* orthorhombic YMn4Si2 [Cmmm, no. 65]: HSE06 density of states within about 0.4 eV of the Fermi level 0.438 states/eV per atom
* Pt5Ni, thin (010)-oriented layer, around 12 angstroms thick, outermost platinum swapped out for palladium: HSE06 (remark: doubtful) net magnetic moment 0.57 μB/atom
* orthorhombic Bi2S2Se (100) [Immm, no. 71], 12.2 Å thin film: r2SCAN ionization energy 5.43 eV
* trigonal IrCoPbO6 [P312, no. 149], neutral O self-interstitial, 27-atom supercell: r2SCAN+rVV10 (remark: doubtful: the cells may be in different spin or electronic states, so their differences needn't come from the stated change) net spin moment of the cell 6.198 μB
* tetragonal CoPd3Ni4 [I4/mmm, no. 139]: HISS calculated band gap 0.00 eV
* rhombohedral Co3NiAs3S5 [R3, no. 146], Zn on the Co site, substitution level 1/6: LDA density of states within about 0.4 eV of the Fermi level 0.448 states/eV per atom
* rhombohedral Sc2PBi [R-3m, no. 166], Zr on the Sc site, substitution level 1/14: optB88-vdW (remark: doubtful: it includes the strain energy of another functional's geometry) substitution energy 0.57 eV
* trigonal Mg6Pt2Ag (10-10) [P-3m1, no. 164], 15.9 Å thin film: HSE06 density of states within about 0.2 eV of the Fermi level 0.292 states/eV per atom
* Fe5Ni [C2/m], (010) surface, 10.9 Å film: HSE06 (remark: not the ground state) density of states within about 0.2 eV of the Fermi level 0.296 states/eV per atom, spin polarisation near the Fermi level -31.30 %, largest spin moment on one atom 3.265 μB
* orthorhombic Cd2SnO4 [Pbam, no. 55], Re on the Sn site, substitution level 1/4: TPSSh (remark: doubtful: the moment doesn't fit the electron count, so bands are partly filled on this k-mesh) calculated widest gap near the Fermi level 0.661 eV, calculated gap between filled and empty levels 0.000 eV, net spin moment of the cell 2.5 μB, largest spin moment on one atom 2.114 μB
* tetragonal WRu2 (001) [I41/amd, no. 141], 11.7 Å thin film: r2SCAN+rVV10 work function 5.04 eV
* L12 NbRu3, Pb on the Nb site, substitution level 1/8: LDA density of states within about 0.4 eV of the Fermi level 1.156 states/eV per atom
* trigonal Mg2CdZn5O8 [P3m1, no. 156], neutral Cd on the Zn site (site 3 of 5), 64-atom supercell, elemental reference states: r2SCAN formation energy 1.13 eV
* Au4ZnGe [Fddd]: vdW-DF2 density of states within about 0.4 eV of the Fermi level 0.364 states/eV per atom
* Cd5HgS2Se4 [P1]: r2SCAN formation energy -0.67 eV/atom
* cubic K2Pt (110) [Fm-3m, no. 225], 10.6 Å thin film: HSE06 electron affinity 1.76 eV
* BaH5O3Br [P4/nmm], S substituting for Br, 1 in 4: DD-RSH-CAM calculated gap between filled and empty levels 3.788 eV, net spin moment of the cell 1 μB, largest spin moment on one atom 0.880 μB
* tetragonal Sc2AsSb [P4/mmm, no. 123], Bi on the As site, substitution level 1/8: r2SCAN density of states within about 0.4 eV of the Fermi level 0.148 states/eV per atom
* orthorhombic Ca2SnO4 [Pbam, no. 55]: PBEsol volume 12.9 Å³/atom; vs experiment: volume 13.02 Å³/atom (diffraction)
* monoclinic CaYAgS3 [C2/m, no. 12], Cl on the S site (next to 4 Ag and 2 Y), substitution level 1/18: PET-OMat-S+D3(BJ) (machine-learned potential) substitution energy -0.09 eV
* tetragonal Rh4Al [I4/m, no. 87]: LDA density of states within about 0.4 eV of the Fermi level 0.977 states/eV per atom
* trigonal Co2PtNiCu4 [P3m1, no. 156]: PBEsol lowest optical phonon at the zone centre (negative if imaginary) 38.02 cm⁻¹
* tetragonal V2CrMo3Mn6 [I4mm, no. 107]: SevenNet-l3i5 (machine-learned potential) bulk modulus 248 GPa
* orthorhombic Sr2FeO3 [Immm, no. 71]: r2SCAN+rVV10 formation energy -2.53 eV/atom
* tetragonal Ta4Mo3WN4 [I4mm, no. 107]: r2SCAN density of states within about 0.4 eV of the Fermi level 0.226 states/eV per atom, energy of mixing from TaMoN and TaWN in the P4/nmm structure -0.824 meV/atom
* orthorhombic Ta2MoWIr6Co6 [Imm2, no. 44]: MACE-MPA-0 (machine-learned potential) transverse speed of sound in a polycrystal 2.895 km/s, elastic Debye temperature 403.8 K
* Co3Al3Si4 [Im-3m], Sn substituting for Al, 1 in 12: optB86b-vdW density of states within about 0.4 eV of the Fermi level 0.293 states/eV per atom
* rutile GeO2 [P42/mnm, no. 136], Mo on the Ge site, substitution level 1/8: PBEsol (remark: doubtful: the cell isn't fully relaxed) substitution energy 0.44 eV
* Hf3ZrO8 [P-42m]: HSE06 volume 11.0 Å³/atom
* Cd2Hg2ZnS5 [Cm]: PBEsol+D3 mean electron effective mass 0.07 m_e
* rhombohedral InTeS2 (10-10) [R-3m, no. 166], 6.5 Å thin film: optB86b-vdW work function 5.18 eV
* trigonal ScHf2N3 (11-20) [P-3m1, no. 164], 9.5 Å thin film: mBEEF work function 3.15 eV